Crystal	Space group	System	experiment	Functional	Remark	Theoretical smallest direct gap [eV]
ordered Cd0.5Hg0.5S(100) surface	Pca21	7.2 Å film	-	r²SCAN	-	1.666
HfPtS4	P2/m	-	-	HSE06@PBE	-	1.839
InGa2AsSb2(11-20) surface	P3m1	8.6 Å film	-	PBE+D3(BJ)	-	0.910
zinc-blende ZnS(110) surface	F-43m	5.7 Å film	bulk ZnS (zinc blende, F-43m): band gap = 3.68 eV (direct, bulk)	GLLB-SC	-	4.339
GaAl2SbAs2(100) surface	I-4m2	4.2 Å film	-	HSE06@PBE	-	1.875
BaNCSCl	P21/m	(010) surface, 7.0 Å film	-	HSE06@PBE	-	5.088
PbSnSeTe	R3m	-	-	revPBE	doubtful: the gap is so narrow that the bands may be crossed or inverted	0.125
MgZn2Se3(11-20) surface	P3m1	6.1 Å film	-	PBEsol	-	2.155
TiO2(B)	-	-	TiO2 (anatase, I41/amd): smallest direct gap = 3.5 eV	PBE	-	2.956
ordered Ga0.2Al0.8As(100) surface	Imm2	4.1 Å film	-	RPBE	-	2.018
LiGaS2(10-10) surface	P-3m1	12.2 Å film	bulk LiGaS2 (Pna21): band gap = 3.93 eV (300 K, optical absorption)	HSE06@PBE	-	2.491
ordered GeS0.5Te0.5(010) surface	Cm	6.0 Å film	-	HSE06@PBE	-	1.075
Ga2BAs3	Imm2	-	-	HSE06	-	1.379
Ga2AlB2P5	R3m	-	-	HSE06	-	1.543
SnSSe	C2/m	-	-	TPSS	-	1.085
ordered Mo0.5W0.5S2	Cm	-	Mo0.5W0.5S2 (alloy, P63/mmc): smallest direct gap = 1.85 eV (photoluminescence)	SCAN	-	1.722